Computed values

Ga₆Se₅S, two-dimensional structure / DFT-PBEsol (remark: doubtful) / ionization potential (IP): 5.98 eV
WMoSe₄ (space group Pmmn), two-dimensional structure, 3 layers thick / HSE06@PBE / ionization potential (IP): 5.05 eV
Sb₂Se₂Te (space group R3m), two-dimensional structure, 1L nanosheet / DFT (LDA) (remark: doubtful) / ionization potential (IP): 5.01 eV
CuPt-ordered Ga₂PAs, (112̄0) face, 5.9 Å thick layer / WC / ionization potential (IP): 5.20 eV
YGaO₃ (space group C2/m), (001) face, 12.0 Å thick layer / DFT-PBEsol / ionization potential (IP): 6.58 eV
AlGa3As4 (space group Cm), (010) surface, 6.0 Å film / DFT-PBEsol / ionization potential (IP): 5.31 eV
beta-Ga₂O₃ (space group C2/m), (100) face, 6.0 Å thick layer / vdW-DF2 / ionization potential (IP): 7.41 eV
Sn₂SSe₃ (space group Pm), two-dimensional structure, 2 layers thick / PBE0@PBE (remark: doubtful) / ionization potential (IP): 6.94 eV
rhombohedral MoS₂, two-dimensional structure, 2 layers thick / r2SCAN+D3(BJ) (remark: doubtful) / ionization potential (IP): 5.60 eV; vs observed: MoS2 (2H monolayer, P63/mmc): ionisation energy = 6.02 eV (monolayer, UPS)
rock-salt PbS, (001) face, 15.0 Å thick layer / AM05 / ionization potential (IP): 4.25 eV; vs observed: PbS (Fm-3m): ionisation energy = 5 eV (photoemission threshold)
CdI2-type SnSe₂, two-dimensional structure, 1L nanosheet / vdW-DF-cx / ionization potential (IP): 6.04 eV
BN (space group P-6m2), sheet, 4 layers / HSE03 (remark: doubtful) / ionization potential (IP): 6.52 eV